Simulation summary

As measured, SrTiO3 (Pm-3m) has a formation enthalpy of -1680.7 kJ/mol, or -3.4839 eV/atom (298 K). When cubic SrTiO3 (Pm-3m) is calculated with PBEsol, the enthalpy of formation is -3.3 eV/atom.

When orthorhombic Cr2 F2 Ge1 O4 (Pnma) is calculated with vdW-DF-C09 (remark: not the ground state; doubtful: it includes the strain energy of another functional's geometry), the enthalpy of formation is -2.2 eV/atom.

We ran r²SCAN+rVV10 on orthorhombic I1 P1 Sn2 (Pmc2_1) (remark: doubtful: it includes the strain energy of another functional's geometry) and found that its enthalpy of formation is -0.1 eV/atom.

In the lab, SiO2 (phase not stated) shows a formation enthalpy of -910.9 kJ/mol (298 K). We ran PBE+D3(BJ) on SiO2 (P6222) (remark: doubtful: it includes the strain energy of another functional's geometry) and found that its enthalpy of formation is -2.8 eV/atom.

We ran SevenNet-0 (machine-learned potential) on tetragonal O6 Pb1 Sn1 Ti2 (P4/mmm) and found that its enthalpy of formation is -2.3 eV/atom.

We ran PET-OMat-S (machine-learned potential) on AgCu4Al5 (C2/m) and found that its enthalpy of formation is -0.2 eV/atom.

We ran revTPSS on BaTaInSi2 (Cmmm) (remark: doubtful: it includes the strain energy of another functional's geometry) and found that its enthalpy of formation is -0.1 eV/atom.

We ran LDA on hexagonal ordered LuGa0.5In0.5O3 (P-6m2) and found that its enthalpy of formation is -3.0 eV/atom.

We ran PBE+D3(BJ) on hexagonal ordered W0.25Mo0.75S2 (P6_3/mmc) and found that its enthalpy of formation is -1.0 eV/atom.

We ran AM05 on trigonal Hf1 Mo1 N2 (P-3m1) (remark: doubtful: it includes the strain energy of another functional's geometry) and found that its enthalpy of formation is -1.0 eV/atom.

Experimentally, SiS2 (Ibam) has a formation enthalpy of -250.6 kJ/mol (298 K). When orthorhombic SiS2 is calculated with PET-MAD-S 1.6 (machine-learned potential) (remark: doubtful: it includes the strain energy of another functional's geometry), the enthalpy of formation is -0.8 eV/atom.

When BiSb (P63mc) is calculated with PBE+D3, the enthalpy of formation is 0.2 eV/atom.

Experimentally, SiC (P63mc) has a formation enthalpy of -63.5 kJ/mol (6H). We ran PET-MAD-S 1.6 (machine-learned potential) on 6H-SiC (P63mc) (started as P63mc) and found that its enthalpy of formation is -0.3 eV/atom.

We ran PBEsol on rhombohedral Ga1 In6 Sb7 (R3m) and found that its enthalpy of formation is -0.1 eV/atom.

When IrHf2NbO8 (Cmm2) is calculated with TPSS (remark: doubtful: it includes the strain energy of another functional's geometry), the enthalpy of formation is -2.6 eV/atom.

We ran PBE on LaRu2BiO6 (R32) (remark: doubtful: it includes the strain energy of another functional's geometry) and found that its enthalpy of formation is -1.6 eV/atom.

When tetragonal Bi1 Ge1 S4 Sb1 (I-4m2) is calculated with PBEsol, the enthalpy of formation is -0.2 eV/atom.

We ran r2SCAN on monoclinic ordered Sn1.5Ge0.5SiN4 (Pm) (remark: doubtful: two programs disagree under PBEsol) and found that its enthalpy of formation is -0.3 eV/atom.

When tetragonal Ag1 K1 Mn1 S2 (I-4m2) is calculated with PW91 (remark: not the ground state; doubtful: it includes the strain energy of another functional's geometry), the enthalpy of formation is -0.7 eV/atom.

Measurements on Hf1 O2 (monoclinic, P21/c) find a formation enthalpy of -3.9547 eV/atom (298 K). When tetragonal Hf1 O2 (I4_1/amd) is calculated with PBE (remark: doubtful: it includes the strain energy of another functional's geometry), the enthalpy of formation is -3.2 eV/atom.

We ran LDA on a sheet of CdGeSe2 (remark: doubtful: it includes the strain energy of another functional's geometry) and found that its enthalpy of formation is -0.1 eV/atom.

We ran PBEsol on cubic In2 Pt1 (Fm-3m) and found that its enthalpy of formation is -0.4 eV/atom.

When rhombohedral ordered In0.25Ga0.5Al0.25Sb (R3m) is calculated with PET-MAD-S 1.6 (machine-learned potential), the enthalpy of formation is -0.2 eV/atom.

When monoclinic Re2 Ta1 Ti1 (P2/m) is calculated with rev-vdW-DF2 (remark: doubtful: it includes the strain energy of another functional's geometry), the enthalpy of formation is -0.3 eV/atom.

When tetragonal N4 Nb2 Ta1 Ti1 (P4/mmm) is calculated with WC (remark: doubtful: it includes the strain energy of another functional's geometry), the enthalpy of formation is -1.3 eV/atom.

We ran LAK on rhombohedral Ni1 Si4 Ti1 (R-3m) (remark: doubtful: it includes the strain energy of another functional's geometry) and found that its enthalpy of formation is -0.2 eV/atom.

We ran PBE on PbSc2TiO6 (R32) and found that its enthalpy of formation is -2.7 eV/atom.

In experiments on Fe3 Se4 (C2/m), the formation enthalpy is -50.7 kcal/mol (298 K). When monoclinic Fe3 Se4 (C2/m) (FM) is calculated with LDA (remark: doubtful: it includes the strain energy of another functional's geometry), the enthalpy of formation is -0.3 eV/atom.

We ran MACE-MPA-0 (machine-learned potential) on LaCo2GeSi (I4mm) and found that its enthalpy of formation is -0.7 eV/atom.

When trigonal C1 Fe6 Sn2 Zr3 (P-3m1) is calculated with LDA (remark: doubtful: it includes the strain energy of another functional's geometry), the enthalpy of formation is 0.0 eV/atom.

In the lab, CrSb (P63/mmc) shows a formation enthalpy of -6 kJ/mol (give or take 0.028, at 298 K, by direct synthesis calorimetry). When NiAs-type CrSb (P63/mmc) (started as P63/mmc) is calculated with MACE-MPA-0 (machine-learned potential), the enthalpy of formation is 0.1 eV/atom.

When hexagonal Ag3 Au3 Sn2 (P-6m2) is calculated with LAK (remark: doubtful: it includes the strain energy of another functional's geometry), the enthalpy of formation is 0.1 eV/atom.